At the LAK level, YCu2 (space group Imma) shows a C33 of 108 GPa, a C44 of 13.8 GPa and a C66 of 9.1 GPa. According to BLYP, B2 RuGa (space group Pm-3m) has a volume of 14.6 Å^3/atom. Experimentally, RuGa (Pm-3m) has a volume of 13.64 Å³/atom (diffraction). According to B3LYP, rhombohedral GaF3 (geometry: r2SCAN) has a calculated energy gap of 7.88 eV. Experiment gives it a band gap of 9.8 eV. At the r2SCAN level, CdCl2-type CoCl2 (space group R-3m) shows an atomisation energy per atom of 3.46 eV atom⁻¹. Measurements on it find a cohesive energy of 3.42 eV per atom (heats of formation). According to GLLB-SC, Cd4As2Br3 (space group Pa-3) (structure from r2SCAN with the rVV10 vdW correction) has a calculated energy gap of 2.01 eV. At the vdW-DF3-opt2 level, MnB4 (space group P21/c) shows a bulk modulus B0 of 278 GPa. Measurements on it find a bulk modulus of 254 GPa (monoclinic, Peierls-distorted, synchrotron powder X-ray diffraction in diamond anvil cell). According to r2SCANh, CsGeB3O7 (space group Pna2_1) (geometry: r2SCAN) has a calculated minimum direct energy gap of 6.45 eV. When CsGeB3O7 (Pna21) is measured, the band gap is 5.76 eV. According to r2SCAN-L, chlorargyrite (AgCl) has a lattice constant a of 5.574 Å. Experimentally, it has a = 5.549 Å (chlorargyrite, rock salt, 299 K, X-ray diffraction). According to vdW-DF3-opt2, cubic CsSnCl3 (space group Pm-3m) has a calculated minimum direct energy gap of 0.75 eV. Experimentally, it has an optical gap of 2.83 eV (at room temperature, by diffuse reflectance, on a powder). According to RPBE, BaLa2In2S7 (space group Pbam) has a volume of 26.1 Å^3/atom. According to r2SCAN+D3, B2 YAu has a formation energy of -0.92 eV atom⁻¹. At the LAK level, Mg10Si3O14(OH)4 (space group Pnn2) shows a formation energy of -2.70 eV atom⁻¹. When Mg10Si3O14(OH)4 (superhydrous B, Pnnm) is measured, the formation enthalpy is -9328 kJ/mol (298 K, drop-solution calorimetry). At the r2SCAN-L level, ThSi2-type BaGe2 (space group I41/amd) shows a lattice constant a of 4.788 Å and a lattice parameter c of 14.730 Å. Experiment gives it a = 4.769, c = 14.737 Å (diffraction). According to PBE, pseudo-hollandite TlCr5Se8 has a local spin moment on Cr of 2.71 Bohr magnetons. According to revTPSS, Ca2CuO3 (space group Immm) has a volume of 12.5 Å^3/atom. Experimentally, Ca2CuO3 (Immm) has a volume of 12.56 Å³/atom (diffraction). At the r2SCAN0 level, CsSc(SeO3)2 (space group Pnma) (geometry: r2SCAN) shows a calculated minimum direct energy gap of 6.94 eV. In experiments on it, the optical gap is 5.2 eV (298 K, UV-vis diffuse reflectance). According to r2SCANh, spinel ZnGa2O4 has a bulk modulus B0 of 205 GPa. When it is measured, the bulk modulus is 233 GPa (spinel). According to r2SCAN, 1T-TiS2 has a lattice constant a of 3.424 Å and a lattice parameter c of 5.969 Å. When it is measured, a = 3.4, c = 5.7 Å (1T). According to optB88-vdW, InBr (space group Cmcm) has a formation energy of -0.75 eV atom⁻¹. Experiment gives it a formation enthalpy of -173.8 kJ/mol, or -0.9007 eV/atom (298 K). At the r2SCANh level, MgBr2 (space group P-3m1) shows a calculated energy gap of 5.90 eV. When MgBr2 (P-3m1) is measured, the band gap is 8.2 eV. At the B3LYP level, Cs3Bi2Br9 (space group P-3m1) shows a calculated energy gap of 3.79 eV. In experiments on it, the optical gap is 2.6 eV (trigonal layered perovskite derivative, powder, UV-vis diffuse reflectance). According to PET-OMat (a learned potential that was trained on PBE), at its own relaxed structure and not DFT's, rutile PbO2 has a formation energy of -0.82 eV atom⁻¹. When it is measured, the formation enthalpy is -0.95576 eV/atom (298 K). At the HSE06 level, NaCl-type NaI shows an electronic part of the relative permittivity (εel) of 3.14. As measured, it has an electronic permittivity of 2.93 (square of refractive index). At the r2SCAN+D4 level, C1b MnPtSn shows a formation energy of -0.55 eV atom⁻¹. According to revPBE, Zn2MoO4(TeO3) (space group P21) has a lattice constant a of 5.252 Å, a lattice parameter b of 8.962 Å, a lattice parameter c of 7.508 Å and a crystallographic angle β of 100.76 °. At the BEEF-vdW level, Cu2Sb-type Mn2Sb shows a lattice constant a of 4.022 Å and a lattice parameter c of 6.608 Å. In experiments on Mn2Sb (P4/nmm), a = 4.086, c = 6.57 Å (Cu2Sb type). At the LAK level, diopside (CaMgSi2O6) shows a lattice constant a of 9.770 Å, a lattice parameter b of 8.917 Å, a lattice parameter c of 5.263 Å and a crystallographic angle β of 105.84 °. Measurements on it find a = 9.743, b = 8.923, c = 5.251 Å (on the paper's own axes). At the vdW-DF2, Reuss's bound, as under hydrostatic pressure level, YbAgGe (space group P-62m) shows a bulk modulus B0 of 43 GPa. At the optB88-vdW level, bixbyite In2O3 shows a volume of 13.4 Å^3/atom. In experiments on it, the volume is 12.94 Å³/atom (diffraction). According to HSE06+D3, titanite-type CaSi2O5 (space group C2/c) has a lattice constant a of 6.293 Å, a lattice parameter b of 8.334 Å, a lattice parameter c of 6.516 Å and a crystallographic angle β of 113.22 °. In experiments on it, a = 6.342 Å (single crystal, single-crystal X-ray diffraction at room pressure, on the paper's own axes). According to PBE0, CoTiO3 (space group R-3) (remark: the highest of several in any direction) has a zone-centre longitudinal optic mode frequency of 779 1/cm. At the HSE06+D3 level, Pd3Si (space group Pnma) shows a formation energy of -0.79 eV atom⁻¹. In the lab, Pd3Si (Pnma) shows a formation enthalpy of -253 kJ/mol (298 K).